Mo1 S1 Se1 (space group P-6m2, No. 187), neutral S vacancy (VS), 24-atom supercell
functional: HSE
calculated widest band gap in the vicinity of the Fermi level: 0.492 eV
calculated energy gap between occupied and unoccupied states: 0.492 eV
observed: Mo1 S1 Se1 (P3m1): optical gap 1.68 eV (film, 1 layer, photoluminescence)

Cd2 S1 Te2 Zn1 (space group P3m1, No. 156), neutral Cd-on-Zn antisite defect (CdZn), 24-atom supercell
functional: HSE06@PBE
calculated widest band gap in the vicinity of the Fermi level: 1.012 eV
calculated energy gap between occupied and unoccupied states: 1.012 eV

Cd2 Mg1 S1 Te2 (space group I-4m2, No. 119), neutral Cd vacancy (VCd), 30-atom supercell
functional: B3LYP
calculated widest band gap in the vicinity of the Fermi level: 2.117 eV
calculated energy gap between occupied and unoccupied states: 2.117 eV

Al4 As5 Ga2 P1 (space group P3m1, No. 156), Hg incorporated on the Ga sublattice (HgGa) (site 1 of 2), 12.5% Hg-doped
functional: GGA-PBE
remark: doubtful: the moment doesn't fit the electron count, so bands are partly filled on this k-mesh
calculated widest band gap in the vicinity of the Fermi level: 0.705 eV
calculated energy gap between occupied and unoccupied states: 0.000 eV

hexagonal perovskite CsMgCl3, Rb incorporated on the Cs sublattice (RbCs), substituted fraction x = 1/6
functional: HSE06@PBE
calculated widest band gap in the vicinity of the Fermi level: 6.441 eV
calculated energy gap between occupied and unoccupied states: 6.441 eV
observed: undoped CsMgCl3 (P63/mmc): band gap 8.5 eV

S4 Se4 Sn3 Ti1 (space group P3m1, No. 156)
functional: HSE
calculated widest band gap in the vicinity of the Fermi level: 0.977 eV
calculated energy gap between occupied and unoccupied states: 0.977 eV

AlBAs2 (space group P-4m2)
functional: GGA-PBEsol
calculated widest band gap in the vicinity of the Fermi level: 0.570 eV
calculated energy gap between occupied and unoccupied states: 0.570 eV

MgCdZn4O6 (space group Pmm2)
functional: GGA-PBEsol
calculated widest band gap in the vicinity of the Fermi level: 0.607 eV
calculated energy gap between occupied and unoccupied states: 0.607 eV

SiO2 (space group P1)
functional: MS2
calculated widest band gap in the vicinity of the Fermi level: 6.086 eV
calculated energy gap between occupied and unoccupied states: 6.086 eV
observed: SiO2 (phase not stated): band gap 9.0 eV (300 K)

O3 Pb1 Si1 (space group Pm-3m, No. 221), neutral Si-on-Pb antisite defect (SiPb), 40-atom supercell
functional: DFT-LDA
calculated widest band gap in the vicinity of the Fermi level: 1.664 eV
calculated energy gap between occupied and unoccupied states: 1.664 eV

CdSbS2Br (space group C2/m)
functional: r2SCAN+D3(BJ)
calculated widest band gap in the vicinity of the Fermi level: 1.836 eV
calculated energy gap between occupied and unoccupied states: 1.836 eV

MgScGaO4 (space group R3m), Ti substituting for Ga, 1 in 4
functional: DFT-LDA
remark: doubtful: the moment doesn't fit the electron count, so bands are partly filled on this k-mesh
calculated widest band gap in the vicinity of the Fermi level: 3.455 eV
calculated energy gap between occupied and unoccupied states: 0.000 eV

chalcopyrite MgSiP2
functional: HSE06@PBE
calculated widest band gap in the vicinity of the Fermi level: 1.931 eV
calculated energy gap between occupied and unoccupied states: 1.931 eV
observed: band gap 2.34 eV (chalcopyrite, UV-vis-NIR transmittance)

chalcopyrite MgGeP2, neutral Ge vacancy (VGe), 32-atom supercell
functional: HSE06@PBE
calculated widest band gap in the vicinity of the Fermi level: 1.470 eV
calculated energy gap between occupied and unoccupied states: 1.470 eV
observed: undoped MgGeP2 (sphalerite, F-43m): band gap 2.0 eV

S3 Sc2 (space group C2/m, No. 12)
functional: PBE0
calculated widest band gap in the vicinity of the Fermi level: 2.470 eV
calculated energy gap between occupied and unoccupied states: 2.470 eV
observed: S3 Sc2 (Fddd): band gap 2.8 eV

Cd3 Se2 Te2 Zn1 (space group P3m1, No. 156), neutral Cd-on-Se antisite defect (CdSe) (next to 1 Cd and 3 Zn), 32-atom supercell
functional: GGA-PBE
calculated widest band gap in the vicinity of the Fermi level: 0.242 eV
calculated energy gap between occupied and unoccupied states: 0.171 eV

ScInAl2N4 (space group Pm), neutral Li interstitial, 32-atom cell
functional: GGA-PBE
calculated widest band gap in the vicinity of the Fermi level: 1.905 eV
calculated energy gap between occupied and unoccupied states: 0.000 eV

3R-MoSe2, Cl incorporated on the Se sublattice (ClSe) (site 1 of 2), biaxial ε∥ = -0.75% on (0001), 4.17% Cl
functional: GFN1-xTB (tight binding)
calculated widest band gap in the vicinity of the Fermi level: 0.723 eV
calculated energy gap between occupied and unoccupied states: 0.000 eV
observed: MoSe2 (R3m): optical gap 1.54 eV (nanostructure, 1 layer, photoluminescence)

Ge1 N8 Si2 Sn3 (space group Imm2, No. 44)
functional: PBEsol0
calculated widest band gap in the vicinity of the Fermi level: 2.876 eV
calculated energy gap between occupied and unoccupied states: 2.876 eV

monoclinic ZrO2 (space group P21/c, No. 14)
functional: GGA-PBE
calculated widest band gap in the vicinity of the Fermi level: 3.629 eV
calculated energy gap between occupied and unoccupied states: 3.629 eV
observed: band gap 5.83 eV (monoclinic, direct)

Ge1 Si4 (space group Cm, No. 8)
functional: GFN1-xTB (tight binding)
calculated widest band gap in the vicinity of the Fermi level: 0.376 eV
calculated energy gap between occupied and unoccupied states: 0.376 eV
observed: Si0.8Ge0.2 (alloy, amorphous): optical gap 1.62 eV (film, hydrogenated (a-Si1-xGex:H), glow discharge)

WO3 (space group P-421m), Mo substituting for W, 1 in 8
functional: HSE06@PBE
calculated widest band gap in the vicinity of the Fermi level: 2.792 eV
calculated energy gap between occupied and unoccupied states: 2.792 eV
observed: WO3 (P21/c): band gap 2.7 eV (n-type)

GeSiN2O (space group Cm), P substituting for O (next to 2 Si), 1 in 6
functional: HSE06@PBE
remark: doubtful
calculated widest band gap in the vicinity of the Fermi level: 2.150 eV

Al1 La1 O3 (space group I4/mcm, No. 140), neutral La-on-Al antisite defect (LaAl), 40-atom supercell
functional: GGA-PBE
calculated widest band gap in the vicinity of the Fermi level: 3.820 eV
calculated energy gap between occupied and unoccupied states: 3.820 eV
observed: undoped Al1 La1 O3 (amorphous): band gap 5.6 eV

Ge3N4 (space group P31c)
functional: r²SCAN
calculated widest band gap in the vicinity of the Fermi level: 2.475 eV
calculated energy gap between occupied and unoccupied states: 2.475 eV

Mo1 Se2 Te2 W1 (space group P-6m2, No. 187), with +1.2% equibiaxial strain applied parallel to (0001)
functional: r2SCANh
calculated widest band gap in the vicinity of the Fermi level: 1.155 eV
calculated energy gap between occupied and unoccupied states: 1.155 eV

Hf2 Se6 Zr1 (space group P-3m1, No. 164)
functional: HSE06@PBE
calculated widest band gap in the vicinity of the Fermi level: 0.925 eV
calculated energy gap between occupied and unoccupied states: 0.925 eV

Ba3ZrTi2O9 (space group Amm2), neutral Zr-on-Ti antisite, 30-atom cell
functional: GGA-PBEsol
calculated widest band gap in the vicinity of the Fermi level: 2.431 eV
calculated energy gap between occupied and unoccupied states: 2.431 eV

Ga7FeSe8 (space group P3m1), close pair
functional: PBE+D3(BJ)
remark: doubtful: the moment doesn't fit the electron count, so bands are partly filled on this k-mesh
calculated widest band gap in the vicinity of the Fermi level: 0.205 eV
calculated energy gap between occupied and unoccupied states: 0.000 eV

Bi3 Sb1 Te6 (space group Cm, No. 8), P incorporated on the Te sublattice (PTe) (site 3 of 6), substituted fraction x = 1/18
functional: PBE+D3(BJ)
calculated widest band gap in the vicinity of the Fermi level: 0.221 eV
calculated energy gap between occupied and unoccupied states: 0.000 eV

Mo1 O6 W1 (space group P4cc, No. 103), Ta incorporated on the W sublattice (TaW), substituted fraction x = 1/4
functional: GGA-PBEsol
calculated widest band gap in the vicinity of the Fermi level: 0.205 eV

Mg1 Mn1 O2 (space group C2/m, No. 12)
functional: SCAN
calculated widest band gap in the vicinity of the Fermi level: 2.139 eV
calculated energy gap between occupied and unoccupied states: 2.139 eV